Calculated properties

According to HSE06, In2Ga2BAs5 (Cm) (+1% uniaxial strain along [100]) has a computed smallest direct gap of 0.842 eV, an energy relative to the unstrained cell of 0.963 meV/atom and a uniaxial stress, positive in tension of 1.321 GPa.
At the PBEsol level, Cs2TaOBr5 (I4mm) (at 4.5 GPa) shows a computed smallest direct gap of 1.492 eV.
According to GW (G₀W₀@r²SCAN), Ca2ScTaO6 (Fm-3m) (on the lattice of Ca2ScBiO6) has a computed smallest direct gap of 5.111 eV.
At the TM level, bismuth niobium oxide (BiNbO4) (C2/c) (+1.5% biaxial strain in the (010) plane, other dimensions held) shows a computed smallest direct gap of 2.870 eV. In experiments on unstrained BiNbO4 (P-1), the band gap is 3.36 eV (powder, diffuse reflectance).
According to HSE06, Ga4Al2As3P3 (P3m1) has a computed smallest direct gap of 2.056 eV.
At the HSE06 level, CaIrO3-type MgGeO3 (-0.5% biaxial strain in the (001) plane) shows a computed smallest direct gap of 4.834 eV. Experiment gives unstrained MgGeO3 (Pbca) an optical gap of 5.68 eV (polycrystal, 295 K, diffuse reflectance).
According to HSE06, copper indium telluride (CuInTe2) (Pmn21) has a computed smallest direct gap of 0.418 eV. Measurements on CuInTe2 (I-42d) find a band gap of 1.06 eV.
At the AM05 level, ordered Ba0.5Sr0.5O (P-6m2) (-2% uniaxial strain along [11-20]) shows a computed smallest direct gap of 2.825 eV.
According to HSE06+D3(BJ), C10H2Cl2O2S2 (P21/c) (at 6 GPa) has a computed smallest direct gap of 0.910 eV.
According to HSE06+D3(BJ), TiPt3S3Se5 (P3m1) (remark: doubtful) has a computed smallest direct gap of 0.640 eV.
According to TASK, MgAgAs-type TiPtGe (+2.4% biaxial strain in the (110) plane) has a computed smallest direct gap of 1.873 eV.
According to HSE06, coesite (SiO2) (+2% biaxial strain in the (100) plane, other dimensions held) has a computed smallest direct gap of 7.446 eV and a median energy of the optical transitions of 15.42 eV. Experiment gives unstrained SiO2 (P42/mnm) an optical gap of 8.75 eV (single crystal, 290 K, optical absorption threshold).
According to r²SCANh, C4H5NO3 (P212121) (at 3 GPa) has a computed smallest direct gap of 5.418 eV.
At the MGGAC level, barium cadmium oxide (Ba3CdO4) (Cmmm) (on the lattice of Ba3SrO4) shows a computed smallest direct gap of 2.373 eV.
According to HSE06, ordered ZnS0.625Se0.25Te0.125 (P3m1) (-0.75% biaxial strain in the (0001) plane) has a computed smallest direct gap of 1.129 eV and a median energy of the optical transitions of 6.771 eV.
At the HSE06 level, ordered In0.4Ga0.6P0.8Sb0.2 (Cm) (-2.4% uniaxial strain along [010]) shows a computed smallest direct gap of 1.348 eV.